First-principles data

r2SCAN run on Ni3CuO4 (P4/nmm, No. 129) finished: largest atomic moment = 1.57 μB, magnetisation = 0.00 T
r2SCAN run on BaCoO2 (I-42d) finished: volume = 15 Å³/atom [experiment: BaCoO2 (P3121): volume = 16.62 Å³/atom (diffraction)]
r2SCAN run on Mo2Ag6O7IF3 (P3m1, No. 156) finished: formation energy = -1.4 eV/atom
r2SCAN run on cubic FeBaO3 (Pm-3m, No. 221) finished: strain at the best match to Fe(001) that keeps its symmetry = 2.9 %, smallest cell that fits Fe(001) within 2% = 140 Å², strain at the best simple match to Fe(001) = 2.9 %
r²SCAN+U+rVV10 run on cesium tetrachloromanganate(II) (I4/mmm, No. 139) finished: largest atomic moment = 4.47 μB, magnetisation = 0.00 T, lead of parallel spins over the best other order = -27 meV per magnetic atom [experiment: ordered moment = 4.9 μB (α (low-temperature, K2NiF4 type), for Mn, 4.2 K, neutron diffraction)]
r2SCAN run on Heusler TiCo2Ge finished: density = 8.10 g/cm³, energy above competing phases = -50 meV/atom, cohesive energy = 5.01 eV/atom, states at Fermi level = 0.20 per eV per atom
r2SCAN run on lithium fluoride (R-3m, No. 166) finished: reduction limit against Li = 0.00 V, capacity for Li of the first step of oxidation = 1033 mAh/g, capacity for Li of the first step of reduction = 0 mAh/g
r2SCAN run on ZnNiMn (P4/mmm, No. 123) finished: largest atomic moment = 3.82 μB, magnetisation = 0.00 T, size of the spin polarisation at Fermi level = 0.0 %, lead of parallel spins over the best other order = -5 meV per magnetic atom
r2SCAN run on B2 RuHf, partner: sapphire(0001) finished: work of adhesion to sapphire(0001) by r2SCAN = 3.07 J/m²
r2SCAN run on L21 AlFeCo2 finished: strain at the best simple match to MgAl2O4(001) that keeps its symmetry = 1.0 %
r2SCAN run on Co2FeTi (Fm-3m, No. 225) finished: density = 7.46 g/cm³, energy above competing phases = 7 meV/atom, cohesive energy = 5.01 eV/atom, states at Fermi level = 0.46 per eV per atom
r²SCAN+U run on sodium ferrite (P41212, No. 92) finished: largest atomic moment = 3.70 μB, magnetisation = 0.00 T, lead of parallel spins over the best other order = -289 meV per magnetic atom [experiment: NaFeO2 (R-3m): saturation moment per atom = 1.25 μB (in a saturating field, pulsed-field magnetization to 25 T); NaFeO2 (β, Pna21): ordered moment = 4.2 μB (for Fe, 290 K)]
r2SCAN run on NiCoHf (I4mm, No. 107) (remark: the magnetic order is undecided) finished: largest atomic moment = 1.55 μB, magnetisation = 0.31 T, size of the spin polarisation at Fermi level = 7 %, lead of parallel spins over the best other order = 0.0 meV per magnetic atom
r2SCAN run on Co2MnSe3 (I-4m2) finished: largest atomic moment = 4.19 μB, magnetisation = 0.00 T, lead of parallel spins over the best other order = -178 meV per magnetic atom
r2SCAN run on Co2Ba2O5 (P4/mmm, No. 123) finished: magnetic moment = 0.0 μB/atom
r²SCAN+rVV10 run on cubic strontium manganite finished: largest atomic moment = 2.37 μB, magnetisation = 0.00 T, lead of parallel spins over the best other order = -112 meV per magnetic atom [experiment: ordered moment = 2.6 μB (cubic perovskite, for Mn)]
r2SCAN run on Mn3YBa2O8 (P4/mmm, No. 123) (remark: the magnetic order is undecided) finished: largest atomic moment = 3.47 μB, magnetisation = 0.00 T, size of the spin polarisation at Fermi level = 0.0 %, lead of parallel spins over the best other order = -23 meV per magnetic atom
r2SCAN run on MnPrSiH (P4/nmm, No. 129) (remark: 4f moments left out) finished: largest atomic moment = 3.56 μB, magnetisation = 0.00 T, size of the spin polarisation at Fermi level = 0.0 %, lead of parallel spins over the best other order = -230 meV per magnetic atom
r2SCAN run on Co4Mn2SiB (P4/mmm, No. 123) finished: magnetic moment = 1.1 μB/atom
r2SCAN run on ReTa (Pm-3m, No. 221), partner: sapphire(0001) finished: work of adhesion to sapphire(0001) by r2SCAN = 2.90 J/m²
HSE06 run on MoRbCs2O3F3 (R3m, No. 160) finished: theoretical least direct gap = 5.58 eV
r2SCAN run on CoKO2 (P4/nmm, No. 129) finished: strain at the best match to Fe(001) that keeps its symmetry = 7.0 %, smallest cell that fits Fe(001) within 2% = 74 Å², strain at the best simple match to Fe(001) that keeps its symmetry = 7.0 %, strain at the best simple match to Fe(001) = 7.0 %
r2SCAN run on RuMnLaO6 (P312, No. 149) finished: density = 5.63 g/cm³, cohesive energy = 5.61 eV/atom
r2SCAN run on Mn8Na2O9 (I-4m2, No. 119) finished: formation energy = -1.8 eV/atom